Computed values

BaZnTe2O7 [Ama2], at 7.5 GPa by HSE06 -> calculated smallest direct gap 3.836 eV
Al4GaP5 [#119] by TPSS -> calculated smallest direct gap 1.756 eV
AsPRh2Zr2 [#115] by GGA-PBEsol -> calculated smallest direct gap 1.441 eV
Bi2O6PbTi [#146], lattice parameters set to PbBi2ZrO6 values by GGA-PBEsol -> calculated smallest direct gap 2.440 eV
Mg2Al2S2Se3 [P-3m1] by DD-RSH-CAM -> calculated smallest direct gap 3.029 eV
Ca2CdO6Se [#148] by r2SCAN+D3(BJ)-ATM -> calculated smallest direct gap 2.493 eV
rhombohedral barium metatitanate, uniaxially strained by +0.5% along [11-20] by evGW0@r2SCAN -> calculated smallest direct gap 4.653 eV [measured: unstrained BaTiO3 (tetragonal, P4mm): smallest direct gap = 3.13 eV (single crystal, 298 K, from k^2 extrapolation, optical absorption edge)]
wurtzite-derived Mg2N3P, +2% (100) biaxial strain, out-of-plane dimension fixed by HSE06 -> calculated smallest direct gap 5.646 eV
SnTe [Cmc21] by rev-vdW-DF2 -> calculated smallest direct gap 0.681 eV [measured: SnTe (NaCl type, Fm-3m): band gap = 0.18 eV (at L)]
Cs2AuCl [Fm-3m] by HSE06 -> calculated smallest direct gap 3.939 eV
Ge7Sn [#25] by HSE06 (remark: doubtful) -> calculated smallest direct gap 0.216 eV [measured: Ge7Sn (alloy, Fd-3m): band gap = 0.44 eV (film, 295 K, micro-photoluminescence peak of the direct band-edge emission)]
KRhS2 [#164] by HSE06 -> calculated smallest direct gap 2.511 eV